MoNb2Zn in P4/mmm, No. 123 was studied in PBEsol, where its θD from elastic constants equals 390.2 K. Pd5Se in C2/m, No. 12 was studied in PBEsol, where its θD from elastic constants equals 266.2 K. Tl2AlGaSe4 in I-42m was studied in r2SCAN+rVV10, where its θD from elastic constants equals 181.9 K. Within HSE06, PtSiTa in P21/m, No. 11 is found to have a θD from elastic constants of 347.3 K. In experiments on PtSiTa (Pnma), the Debye temperature is 318 K (polycrystal, calorimetric, low-temperature specific heat). As3B5Sb2 in C2, No. 5 was studied in PET-MAD-S 1.6 (machine-learned potential), where its θD from elastic constants equals 565.2 K. Within PBEsol, As3Ga5NP in Imm2, No. 44 is found to have a θD from elastic constants of 372.5 K. LiPo2Y in R-3m, No. 166 was studied in PBEsol, where its θD from elastic constants equals 177.1 K. Within PBEsol, ZrPtGa2 in Pnma is found to have a θD from elastic constants of 353.3 K. ZrIrGe in Pnma was studied in PBEsol, where its θD from elastic constants equals 374.2 K. Measurements on ZrIrGe (Pnma) find a Debye temperature of 374 K (polycrystal, calorimetric, T^3 term of low-temperature specific heat). Within MACE-MPA-0 (machine-learned potential), Co2InY2 in C2/c, No. 15 is found to have a θD from elastic constants of 276.0 K. Ba3Ir3NiRu2Sb6 in F222, No. 22 was studied in PET-OMat-S (machine-learned potential), where its θD from elastic constants equals 188.3 K. Within PBEsol, CoTa5 in Cmmm, No. 65 is found to have a θD from elastic constants of 267.3 K. Within r2SCAN, LaScZrPt2 in F222 is found to have a θD from elastic constants of 200.9 K. Within PBEsol, Mn2TiV6 in C2/m, No. 12 is found to have a θD from elastic constants of 437.8 K. Within PET-OMat-S (machine-learned potential), Ge4Nb3Ti3 in Amm2, No. 38 is found to have a θD from elastic constants of 437.7 K. Within r2SCAN, InTiZr4 in P2/m, No. 10 is found to have a θD from elastic constants of 291.9 K. Within PBEsol, Ag5Al6 in C2/m, No. 12 is found to have a θD from elastic constants of 338.2 K. Within PBEsol, MgP2Zn2 in P-3m1, No. 164 is found to have a θD from elastic constants of 409.6 K. Within MACE-MPA-0 (machine-learned potential), Rh4PdPt3O8 in R-3m is found to have a θD from elastic constants of 286.8 K. Hf3P in Cmcm was studied in PBEsol, where its θD from elastic constants equals 280.9 K. Within PBEsol, C4HfMoNb2 in C2/m, No. 12 is found to have a θD from elastic constants of 677.2 K. Within PBEsol, BaAuSn in Imm2 is found to have a θD from elastic constants of 187.3 K. CuOSeY in P4/nmm, No. 129 was studied in PBEsol, where its θD from elastic constants equals 335.3 K. Within PBEsol, O6SnSrTe in P312, No. 149 is found to have a θD from elastic constants of 392.5 K.